orthorhombic perovskite CaVO3
functional: DFT-LDA
density of states within about 0.4 eV of the Fermi level: 0.390 states/eV per atom

VZrS2Se2 (C2/m)
functional: rev-vdW-DF2
volume: 21.0 Å³ per atom

CuIrI6 (C2/m)
functional: r²SCAN+D3(BJ)
density of states within about 0.2 eV of the Fermi level: 0.690 states/eV per atom

Pb2SnS3 (#59)
functional: DFT (r2SCAN)
calculated band gap: 0.85 eV

In4Ga2N3As3 (#156)
functional: PET-OMat-S (machine-learned potential)
shear modulus (Hill average): 24.93 GPa
Young's modulus (Hill average): 66.88 GPa
elastic constant C11: 93.11 GPa
elastic constant C12: 55.32 GPa
elastic constant C13: 51.46 GPa
elastic constant C33: 139.1 GPa

NbC (niobium(IV) carbide) (#187), +1.6% strain applied along the [0001] axis
functional: BEEF-vdW
volume: 11.8 Å³ per atom
experimental value: unstrained NbC (Fm-3m): volume = 11.16 Å³/atom (diffraction)

Nb2W7 (#164)
functional: PET-OMat-S (machine-learned potential)
volume: 16.6 Å³ per atom

Cd3HgZn6S10 (#6)
functional: DFT (PBEsol)
calculated band gap: 1.05 eV